Computed values

Calculations on Tl2ZrCl4Br2 (C2/m) with PBE0 yield a theoretical widest gap near the Fermi level of 4.881 eV and a theoretical gap between filled and empty levels of 4.881 eV.
Calculations on Cu_Ni in Heusler Ni2LiGe (1 in 16) with DFT (r2SCAN) yield a lattice constant a of 5.629 Å, a mean distance from the doped site to its 8 nearest neighbours of 2.455 Å and a change in volume per atom of 0.664 %.
Calculations on Mg2HgS3 (magnesium mercury sulfide) (Fdd2) with DFT (r2SCAN) yield a lattice constant a of 8.117 Å, a lattice constant b of 24.35 Å and a lattice constant c of 11.51 Å.
With DFT-PBEsol, we obtain for KTaO3 (potassium tantalum oxide) (P4mm) a lattice constant a of 3.985 Å, a lattice constant c of 3.985 Å, a density of 7.033 g/cm³, a mean distance to the nearest neighbour of 2.152 Å and a mean distance from Ta to its 6 nearest neighbours of 1.993 Å. Experimentally, KTaO3 (perovskite, Pm-3m) has a density of 6.97 g/cm³.
With DFT (r2SCAN), we obtain for NiPt2I9 (nickel platinum iodide) (P321) (remark: doubtful: it includes the strain energy of another functional's geometry) an energy of formation of -0.19 eV per atom.
Calculations on Cl substituting for O in Ba2MgB2O6 (R-3m) (1 in 24) with DFT (r2SCAN) yield a substitution energy of 5.03 eV.
With DFT (r2SCAN), we obtain for a (110)-oriented surface of Ta-Mn compound Ta4Mn (I4/m) (5.1 Å film) a density of states within about 0.2 eV of the Fermi level of 1.069 states/eV per atom.
With DFT-PBEsol, we obtain for Zn_In (site 1 of 6) in Au-Ag-In compound Au5Ag4In6 (Cm) (1 in 18) a substitution energy of 0.54 eV.
Calculations on the (100) surface of ZrCoSi3 (Cmmm) (7.6 Å film) with DFT (LDA) yield a density of states within about 0.2 eV of the Fermi level of 0.668 states/eV per atom.
With mBEEF, we obtain for a (100)-oriented surface of RbLi2F3 (rubidium lithium fluoride) (Immm) (3.8 Å film) an ionization potential of 7.39 eV.
Calculations on S substituting for N in Ti4MoC4N (R-3m) (1 in 4) with BLYP (remark: doubtful: it includes the strain energy of another functional's geometry) yield a substitution energy of 2.30 eV.
With DFT (r2SCAN), we obtain for the (001) surface of YGeBi (Cmcm) (6.2 Å film) (remark: doubtful) a work function of 4.15 eV.
With DFT (r2SCAN), we obtain for a neutral Se vacancy (4-fold site) in RbKSe5 (Cm) (28-atom cell) a theoretical widest gap near the Fermi level of 0.933 eV and a theoretical gap between filled and empty levels of 0.000 eV.
With r2SCAN+rVV10, we obtain for a (001)-oriented surface of ScIrO4 (scandium iridium oxide) (P2_1/c) (10.6 Å film) a work function of 5.68 eV.
With r2SCAN+D3(BJ), we obtain for MgTiO3 (P-1) an energy of formation of -3.11 eV per atom. In experiments on MgTiO3 (R-3), the formation enthalpy is -1570 kJ/mol (298 K, Kubaschewski's thermochemical tables).
Calculations on N substituting for O (next to 2 Al and 1 V) in AlVO4 (Pnc2) (1 in 16) with DFT-PBEsol yield a net spin moment of the cell of 1 μB and a largest spin moment on one atom of 0.583 μB.